Computed values

Q: What does rVV10 give for SnSe [Fmm2, no. 42] (under 4 GPa pressure)?
A: The lowest optical phonon frequency at Γ (imaginary shown as negative) is 39.83 cm-1.

Q: What does DFT (PBEsol) give for Ca3Ga2As4 [C2/c, no. 15] (in the unit cell of Ca3Ga2P4)?
A: The computed band-gap energy is 0.48 eV.

Q: What does G0W0+BSE give for NaInZrF6 [P312, no. 149] (in the unit cell of NaInTiF6)?
A: The E_b^exc of the direct-exciton ground state is 1.390 eV, the lowest bright exciton energy is 5.994 eV and the refractive index at 589 nm including excitonic effects is 1.633.

Task: estimate the r2SCAN meta-GGA result for TiSSe [Pnma, no. 62] (in the unit cell of ZrSSe).
Answer: mean nearest-neighbour distance 2.551 Å and mean bond length between the Ti site and its 7 nearest neighbours 2.680 Å

Task: estimate the EAM (force field) result for NiCu3Ag2 [P-3m1] (+2% uniaxial strain along [0001], other dimensions held) (remark: without LO-TO splitting).
Answer: ω_max(Γ) 246 cm-1

Task: estimate the DFT (PBEsol) result for AgPt2Ga [I4/mmm, no. 139].
Answer: basal-plane ρλ 13.24 10⁻¹⁶ Ω m² and bulk resistivity × MFP, c direction 7.919 10⁻¹⁶ Ω m²

Task: estimate the DFT (PBEsol) result for Ru5Ni [P-6m2, no. 187].
Answer: basal-plane ρλ 4.956 10⁻¹⁶ Ω m², bulk resistivity × MFP, c direction 7.089 10⁻¹⁶ Ω m², Poisson's ratio from the Hill-averaged bulk and shear moduli 0.269, longitudinal sound speed in the polycrystalline material 6.776 km s⁻¹, polycrystalline transverse sound velocity 3.812 km s⁻¹ and elastic Debye temperature θ_D 537.9 K

Q: What does DFT (PBEsol) give for MgSe2 [I4/mcm, no. 140]?
A: The DOS within ~0.2 eV of E_F is 0.139 states/eV per atom.

Task: estimate the r2SCAN meta-GGA result for Zn4AsPN6 [Cm, no. 8] (+1% isotropic strain within the (010) plane).
Answer: lowest optical phonon frequency at Γ (imaginary shown as negative) 125.5 cm-1, average ε_∞ 5.408 and isotropically averaged refractive index n(λ → ∞) 2.325

Task: estimate the LDA+SOC result for RuCu2Ag [F-43m, no. 216].
Answer: DOS within ~0.2 eV of E_F 1.263 states/eV per atom, max. atomic spin moment m_s 1.000 μB and largest absolute orbital contribution to an atom's magnetic moment 0.063 μB

Experimentally, NbGe2 (hexagonal, P6222) has a formation enthalpy of -87.1 kJ/mol, or -0.301 eV/atom (298 K, derived from disproportionation temperature and thermodynamic data).
Task: estimate the rev-vdW-DF2 result for NbGe2 [I4/mmm].
Answer: formation energy from the elements -0.28 eV per atom

Q: What does DFT (PBEsol) give for Co3MgC [Pm-3m, no. 221] (in the unit cell of Co3ZnC)?
A: The DOS within ~0.2 eV of E_F is 0.698 states/eV per atom, the spin polarization near E_F is -42.10 % and the max. atomic spin moment m_s is 0.362 μB.

Task: estimate the HSE06 hybrid DFT result for NaMnSb [P4/nmm, no. 129] (remark: not the ground state).
Answer: net magnetization 1.67 μB/atom

Q: What does r2SCAN meta-GGA give for PdNiCuIn [I-4m2, no. 119]?
A: The D_calc is 10.09 g/cm3, the mean nearest-neighbour distance is 2.677 Å, the lattice constant a is 3.960 Å, the c lattice constant is 7.209 Å and the mean bond length between the In site and its 12 nearest neighbours is 2.718 Å.

As measured, unstrained Si3N4 (c (cubic), Fd-3m) has a band gap of 4.8 eV.
Q: What does HSE06 hybrid DFT give for γ-Si3N4 (+3% isotropic strain within the (111) plane)?
A: The computed band-gap energy is 3.98 eV.

Task: estimate the HSE06 hybrid DFT result for NaCuF2 [P63/mmc].
Answer: computed band-gap energy 2.12 eV

In experiments on CdO (Fm-3m), the optical gap is 2.3 eV.
Task: estimate the vdW-DF result for wurtzite CdO [P63mc].
Answer: computed band-gap energy 0.00 eV

Task: estimate the M06 result for In2AlP2As [P3m1, no. 156] (ε_biax = -4.5% in the (0001) plane, all other strains zero).
Answer: computed band-gap energy 2.54 eV

Q: What does DFT-LDA give for SnSc4Se7 [P-3m1, no. 164] (remark: without LO-TO splitting)?
A: The ω_max(Γ) is 291 cm-1.

Q: What does r2SCAN meta-GGA give for TaAlW2 [Fm-3m, no. 225]?
A: The DOS within ~0.2 eV of E_F is 0.916 states/eV per atom and the average Fermi velocity is 4.327 10⁵ m/s.

Q: What does vdW-DF3-opt2 give for InAl4N2P3 [R3m, no. 160] (+3% isotropic strain within the (10-10) plane)?
A: The volume per atom is 18.0 A^3/atom.

Q: What does HSE06 hybrid DFT give for Mg4AlSn [P4/mmm, no. 123]?
A: The lowest optical phonon frequency at Γ (imaginary shown as negative) is 101.0 cm-1.

Q: What does rigid-ion Morse (force field) give for Zn4SnGeO8 [F-43m, no. 216]?
A: The G_Hill is 62.21 GPa, the VRH Young's modulus is 165.3 GPa, the elastic stiffness constant C11 is 204.3 GPa, the elastic stiffness constant C12 is 138.3 GPa, the elastic stiffness constant C44 is 94.95 GPa and the Poisson's ratio from the Hill-averaged bulk and shear moduli is 0.328.

Task: estimate the DFT (PBEsol) result for Sr2ZnO3 [Imm2, no. 44].
Answer: total (electronic + ionic) dielectric constant 14.0

Task: estimate the MACE-MPA-0 (machine-learned potential) result for Hf2SiN [P63/mmc, no. 194] (remark: without LO-TO splitting).
Answer: ω_max(Γ) 325 cm-1

Q: What does HSE06 hybrid DFT give for K2CsI2Br [Immm, no. 71]?
A: The computed smallest valence-to-conduction band gap at the same k-point is 4.796 eV.

Task: estimate the PET-OMAD-S+D3(BJ) (machine-learned potential) result for ZrTiS4 [P-3m1, no. 164] (-0.75% isotropic strain within the (0001) plane).
Answer: E_strain 1.024 meV atom⁻¹ and mean in-plane stress σ_∥ (positive = tensile) -1.188 GPa

In experiments on unstrained AgCNS (C2/c), the highest zone-centre phonon is 2150 cm⁻¹ (powder, Raman).
Task: estimate the r2SCAN meta-GGA result for AgCNS [R3m, no. 160] (+1% axial strain in the [1-100] direction) (remark: without LO-TO splitting).
Answer: ω_max(Γ) 2204 cm-1

Q: What does BLYP give for Nb [Im-3m] (-0.75% uniaxial strain along [001])?
A: The basal-plane ρλ is 4.029 10⁻¹⁶ Ω m², the bulk resistivity × MFP, c direction is 3.968 10⁻¹⁶ Ω m², the E_strain is 0.516 meV atom⁻¹ and the stress along the uniaxial loading direction (positive for tension) is -0.909 GPa.

Task: estimate the HISS+SOC result for NaCl-type HfC (+1% isotropic strain within the (111) plane).
Answer: volume per atom 12.6 A^3/atom

Q: What does r2SCAN meta-GGA give for NiAg [R-3m, no. 166]?
A: The volume per atom is 14.0 A^3/atom.

Task: estimate the DFT (PBEsol) result for Tl2SeSO5 [P1, no. 1].
Answer: total (electronic + ionic) dielectric constant 16.9